Experimentally, Y2O3 (bixbyite, Ia-3) has a band gap of 5.5 eV. Within B3PW91, A-type Y₂O₃ is found to have a calculated band gap of 6.08 eV.
Ag₄Au₄Al (Cm) (-1% isotropic strain within the (001) plane) was studied in DFT-PBEsol, where its calculated band gap equals 0.00 eV.
Cs2PdSe2 (Immm) was studied in SevenNet-l3i5+D3(BJ) (machine-learned potential), where its ΔHf equals -0.91 eV atom⁻¹.
Within DFT-HSE06, monoclinic AlNbO₄ (uniaxially strained by +0.75% along [010]) is found to have a calculated Eg (direct) of 5.450 eV, an E_strained − E_unstrained of 0.583 meV atom⁻¹ and a uniaxial stress (+ tensile, − compressive) of 2.137 GPa.
MnB₂GeO₆ (R3̄) (ISPIN = 1) was studied in r2SCAN+rVV10, where its ΔE vs. FM start equals 3105 meV per Mn atom.
CaLa₃Au₂Si₂ (P1) was studied in DFT-HSE06 (remark: doubtful: it includes the strain energy of another functional's geometry), where its ΔHf equals -0.75 eV atom⁻¹.
Co₂Cu₂GaSb (P6̄m2) was studied in DFT-r2SCAN (remark: doubtful: it includes the strain energy of another functional's geometry), where its ΔHf equals 0.13 eV atom⁻¹.
Ba₂SrPbS₄ (P2/m) was studied in DFT-r2SCAN (remark: doubtful), where its direction-averaged hole mass mh (harmonic mean) equals 0.624 m0.
MnPb₄ (Fmmm) (+2% isotropic strain within the (001) plane) was studied in DFT-r2SCAN (remark: not the ground state), where its volume per atom equals 30.7 Å³ per atom.
MnAl₁₂ (Im3̄) (at 20 GPa) was studied in DFT-PBEsol, where its calculated band gap equals 0.00 eV.
Within MACE-MPA-0 (machine-learned potential), LaNiGaSi (Cmcm) (remark: without LO-TO splitting) is found to have a highest Γ-point phonon frequency of 268 cm⁻¹.
Within HSE12s, ZrVCu2Ga4 (P4mm) (+1.5% uniaxial strain along [100]) is found to have a near-Fermi-level density of states (DOS, window half-width ≈ 0.2 eV) of 0.399 states/eV per atom.
InAl7N2P6 (Pmm2) (-1.2% uniaxial strain along [010]) was studied in GFN1-xTB (tight binding), where its volume per atom equals 19.9 Å³ per atom.
Within vdW-DF-cx, NiAu₄ (I4/mmm) is found to have a volume per atom of 16.1 Å³ per atom.
CuAsN2 (C2) was studied in DFT-r2SCAN, where its calculated band gap equals 0.00 eV.
Within PET-OMat-S (machine-learned potential), Ni4Cu2InGa (I4/mmm) is found to have a Hill shear modulus of 68.26 GPa, a polycrystalline Young's modulus (Hill) of 178.6 GPa, a C11 of 243.2 GPa, a C12 of 89.33 GPa, a C13 of 132.3 GPa and a C33 of 201.8 GPa.
Within PET-OMAD-S (machine-learned potential), ZrTa₃C₄ (C2/m) (+1.6% strain along [100], no Poisson relaxation) is found to have an E_strained − E_unstrained of 3.953 meV atom⁻¹ and a uniaxial stress (+ tensile, − compressive) of 6.949 GPa.
Within DFT-r2SCAN, Y₃Rh₂ZnIn₃ (P6̄2m) is found to have a lattice parameter a of 7.706 angstrom, a c of 3.742 angstrom, a density of 7.613 g/cm3 and an average nearest-neighbor distance ⟨dNN⟩ of 2.868 angstrom.
Within DFT-r2SCAN, La₂NiAl₄Si₂ (I4/mmm) is found to have a near-Fermi-level density of states (DOS, window half-width ≈ 0.2 eV) of 0.586 states/eV per atom.
K2CrCl2Br2 (I4/mmm) was studied in r2SCAN+SOC, where its magnetic moment per atom equals 0.57 Bohr magnetons per atom.
Within HSE06+D3(BJ), C₂₆H₁₂Cl₄GaTe₁₄ (P2₁/m) (remark: doubtful: the average over energy may be far from the value at the Fermi level itself, and can even change the other way) is found to have a near-Fermi-level density of states (DOS, window half-width ≈ 0.4 eV) of 0.047 states/eV per atom.
Within SOGGA, Pb₂ZrO₂Se₂ (I4/mmm) (uniaxially strained by +1% along [110]) is found to have a calculated Eg (direct) of 1.544 eV.
Within DFT-r2SCAN, VZnCd2In3 (C2/m) is found to have a lattice parameter a of 10.06 angstrom, a cell length b of 5.947 angstrom, a c of 5.969 angstrom, a density of 7.734 g/cm3, an average nearest-neighbor distance ⟨dNN⟩ of 2.922 angstrom and an interaxial angle β in the conventional cell of 124.5 °.
Hf3Ti2Se7Te3 (P3m1) was studied in SCAN+rVV10, where its near-Fermi-level density of states (DOS, window half-width ≈ 0.4 eV) equals 0.306 states/eV per atom.